Ba$_{2}$Cl$_{3}$F [Pmc2$_{1}$, no. 26]
functional: DFT-PBEsol
average volume per atom: 25.3 Å^3/atom

ordered Ta$_{0.5}$Nb$_{0.5}$C(11$\bar{2}$0) [R$\bar{3}$m, no. 166], d$_{slab}$ = 4.7 Å
functional: DFT-PBEsol
WF: 4.17 eV

ordered Ga$_{0.4}$Al$_{0.6}$Sb [Imm2, no. 44]
functional: rev-vdW-DF2
average volume per atom: 30.1 Å^3/atom

shandite Rh3Sn2S2 [R-3m], P substituting for S, 1 in 8
functional: DFT-r2SCAN
unit-cell parameter a: 5.673 Å
c lattice constant: 13.38 Å
average nearest-neighbor distance at the 3-coordinate dopant site: 2.271 Å
ΔV/V (per-atom volumes): -0.248 %

ordered Sn$_{0.5}$Si$_{0.5}$O$_{2}$(010) [Cmmm, no. 65], d$_{slab}$ = 12.9 Å
functional: WC
conduction band minimum below the vacuum level: 5.80 eV

HfO2 [Pca21], (100) surface, 5.3 Å film
functional: DFT-PBE
calculated band gap E$_{g}$: 4.18 eV
experimental value: bulk HfO2 (amorphous): band gap 5.7 eV (electron energy loss spectroscopy)

Al$_{2}$GaSrAs [P3m1, no. 156], point defect Cd$_{Ga}$, substituted fraction x = 1/6
functional: vdW-DF
density of states N(E) averaged over approximately E$_{F}$ ± 0.4 eV: 0.257 states/eV per atom

rhombohedral VGaC2 [R3m, rhombohedral], neutral gallium on the vanadium site, 28-atom host supercell
functional: DFT-PBEsol
average outward relaxation of the first-neighbor shell around the defect: 0.100 Å
maximum displacement of a host atom from its unrelaxed position: 0.141 Å

Zn5Se2Te3 [R3m], (11-20) surface, 6.4 Å film
functional: WC
E$_{vac}$ − E$_{VBM}$: 5.41 eV

W$_{3}$Nb$_{2}$(010) [Fmmm, no. 69], d$_{slab}$ = 4.5 Å
functional: DFT-PBEsol
average nearest-neighbor distance: 2.631 Å
film thickness t from the outermost nuclear positions: 2.295 Å
shortest nearest-neighbor distance: 2.539 Å

AlNb$_{4}$C$_{3}$ MAX phase, point defect Zn$_{Al}$, 25% Zn substitution
functional: DFT-PBE
remark: doubtful: the average over energy may be far from the value at the Fermi level itself, and can even change the other way
density of states N(E) averaged over approximately E$_{F}$ ± 0.4 eV: 0.298 states/eV per atom

ordered MoS$_{0.25}$Se$_{0.25}$Te$_{1.5}$ [Pm, no. 6], freestanding sheet, 2-layer slab
functional: DFT-r2SCAN
calculated band gap E$_{g}$: 0.00 eV

Zn$_{2}$MgTe$_{3}$(100) [Imm2, no. 44], d$_{slab}$ = 4.4 Å
functional: DFT-PBEsol
surface energy: 0.28 J/m^2

β-MnO2 [P42/mnm], neutral O vacancy, 24-atom cell
functional: r2SCAN+rVV10
density of states N(E) averaged over approximately E$_{F}$ ± 0.4 eV: 0.115 states/eV per atom
total magnetic moment per cell: 0.009 Bohr magnetons
largest local spin magnetic moment μ$_{spin}$: 2.918 Bohr magnetons

Ga5As4Sb [Cm], (010) surface, 4.1 Å film
functional: HSE06@PBE
conduction band minimum below the vacuum level: 3.44 eV

Cd10Hg2SeSTe10 [P1, #1]
functional: SevenNet-0 (machine-learned potential)
modulus of rigidity (Hill average): 9.77 GPa
polycrystalline Young's modulus (Hill): 26.86 GPa
highest Γ-point phonon frequency of the simulation cell: 212.7 cm⁻¹
mixing enthalpy with respect to Cm Cd$_{5}$HgSeTe$_{5}$ and Cm Cd$_{5}$HgSTe$_{5}$: -0.356 meV atom⁻¹

ordered Ga$_{0.6}$Al$_{0.4}$As$_{0.2}$Sb$_{0.8}$(010) [Cm, no. 8], d$_{slab}$ = 8.6 Å
functional: DFT (LDA)
remark: doubtful: it includes the strain energy of another functional's geometry
surface energy: 0.67 J/m^2

ZrO2 [P42/nmc], (100) surface, 9.0 Å film
functional: DFT-PBE
conduction band minimum below the vacuum level: 2.06 eV
experimental value: ZrO2 (phase not stated): electron affinity 2.5 eV

Ga$_{3}$BP$_{4}$ [P$\bar{4}$3m, no. 215]
functional: DFT-PBE
ΔE$_{f}$: -0.29 eV per atom

low quartz (SiO$_{2}$), (0001) surface plane, d$_{slab}$ = 5.4 Å
functional: HSE06@PBE
conduction band minimum below the vacuum level: 4.32 eV
experimental value: SiO2 (amorphous): electron affinity 0.9 eV (300 K, approximate)

Na2Sr6BiSbO12 [R-3]
functional: SevenNet-0+D3(BJ) (machine-learned potential)
ΔE$_{f}$: -2.39 eV per atom

MnP-type PdSi [Pnma], (100) surface, 8.4 Å film
functional: DFT-PBEsol
remark: doubtful: it includes the strain energy of another functional's geometry
surface energy: 1.88 J/m^2

rock-salt InN(001) [Fm$\bar{3}$m, no. 225], d$_{slab}$ = 13.9 Å
functional: DFT-r2SCAN
remark: doubtful: it includes the strain energy of another functional's geometry
surface energy: 0.99 J/m^2

calcite-type GaBO$_{3}$ [R$\bar{3}$c, no. 167], neutral point defect V$_{O}$, vs. pure elements, 40 atoms/cell
functional: DFT-PBE
remark: doubtful: it includes the strain energy of another functional's geometry
defect formation enthalpy ΔH$_{f}$: 5.54 eV

trigonal CdPbI4 [P3m1, trigonal], gold at the cadmium position, 1 in every 4 substituted
functional: PBE+D3(BJ)
total magnetic moment per cell: 1 Bohr magnetons
largest local spin magnetic moment μ$_{spin}$: 0.276 Bohr magnetons

RuNiAl2 [P4/mmm]
functional: DFT-PBE
unit-cell parameter a: 3.002 Å
c lattice constant: 5.727 Å

GaSr$_{2}$SbO$_{6}$ [P4/mbm, no. 127], point defect Pb$_{Ga}$, substituted fraction x = 1/4
functional: DFT-PBEsol
unit-cell parameter a: 5.591 Å
c lattice constant: 8.245 Å
average nearest-neighbor distance at the 6-coordinate dopant site: 2.143 Å
ΔV/V (per-atom volumes): 4.952 %

open-framework Si (Si24)
functional: DFT-PBE
average volume per atom: 22.0 Å^3/atom
experimental value: Si (Fd-3m): volume 20.02 Å³/atom (298 K, diffraction)

Sb$_{2}$InP$_{3}$(11$\bar{2}$0) [P$\bar{6}$m2, no. 187], d$_{slab}$ = 4.7 Å
functional: DFT-PBE
surface energy: 0.28 J/m^2

ordered Ge$_{1.5}$Si$_{1.5}$N$_{4}$ [P31c, no. 159], neutral point defect V$_{Si}$, 28-site supercell
functional: DFT-PBEsol
remark: doubtful: differences from other cells or methods may come from unequal k-meshes, smearings or other settings
largest local spin magnetic moment μ$_{spin}$: 0.339 Bohr magnetons

BiSb$_{7}$ [R3m, no. 160], neutral point defect V$_{Sb}$ (site 2 of 3), supercell size: 32 atoms, chemical potential limit: Sb-rich
functional: DFT-PBE
remark: doubtful
defect formation enthalpy ΔH$_{f}$: 1.59 eV

AuZnGe$_{2}$ [Pmn2$_{1}$, no. 31]
functional: PET-OMAD-S (machine-learned potential)
remark: doubtful: it relaxed to a cell whose proportions differ from the given one's by over 8%
ΔE$_{f}$: 0.08 eV per atom